HSE06+D3(BJ) gives W3MoS4O4 [Pm] a volume of 14 Å³/atom.

HSE06 predicts that La2Zn3InAl4 [#38] has a volume of 21 Å³/atom.

PBEsol gives In5As2Sb3 [#160] a volume of 32 Å³/atom.

PET-OMAD-S (machine-learned potential) predicts that L12 YAl3 has a volume of 19 Å³/atom.

PET-OMat-S (machine-learned potential) predicts that HfW2AlN4 [P3m1] has a volume of 12 Å³/atom.

r2SCAN predicts that SrGa2O4 [#4] has a volume of 14 Å³/atom. Experiment gives SrGa2O4 (P21/c) a volume of 14.42 Å³/atom (diffraction).

SevenNet-l3i5 (machine-learned potential) gives CuCd2GaSe4 [#82] ((110)-plane biaxial strain: -2.4%) a volume of 25 Å³/atom.

PBEsol predicts that CuAl2O4 spinel has a volume of 9 Å³/atom. Measurements on it find a volume of 9.33 Å³/atom (diffraction).

LDA predicts that Ga3AlAs2Sb2 [#25] has a volume of 25 Å³/atom.

HSE06+D3(BJ) predicts that Te4Sb3AsI4 [#8] has a volume of 33 Å³/atom.

PBEsol predicts that Ba3OS2 [P-3m1] has a volume of 28 Å³/atom.

r2SCAN predicts that Pd2NiSn [#225] has a volume of 15 Å³/atom.

LDA gives rock-salt SnSb a volume of 27 Å³/atom. In the lab, it shows a volume of 28.79 Å³/atom (diffraction).

EAM (force field) predicts that TaPt [#51] (remark: doubtful: it relaxed to a cell whose proportions differ from the given one's by over 8%) has a volume of 17 Å³/atom.

PET-OMAD-S (machine-learned potential) gives RuPt2Al4 [#166] (uniaxial [0001] strain of +1%) a volume of 15 Å³/atom.

PET-OMat-S (machine-learned potential) predicts that CdZn5S4Se2 [#156] has a volume of 22 Å³/atom.

optB86b-vdW gives AuGeAs [P3m1] a volume of 19 Å³/atom.

OFR2 gives CdY2ScC [#123] a volume of 22 Å³/atom.

r2SCAN predicts that SrSi2 [#129] has a volume of 24 Å³/atom. In experiments on SrSi2 (P4332), the volume is 23.04 Å³/atom (diffraction).

r2SCAN gives Li4Ge4AsP3 [#160] a volume of 19 Å³/atom.

HSE06 predicts that Ca3PtO4 [I4/mmm] has a volume of 14 Å³/atom.

SevenNet-l3i5 (machine-learned potential) gives LiZnGe [F-43m] a volume of 17 Å³/atom. In the lab, LiZnGe (P-6m2) shows a volume of 16.49 Å³/atom (diffraction).

r2SCAN predicts that Rb2NaCaF6 [#225] (at 6 gigapascals) has a volume of 15 Å³/atom.

r2SCAN gives Sr2Ag2SiGe [#99] a volume of 25 Å³/atom.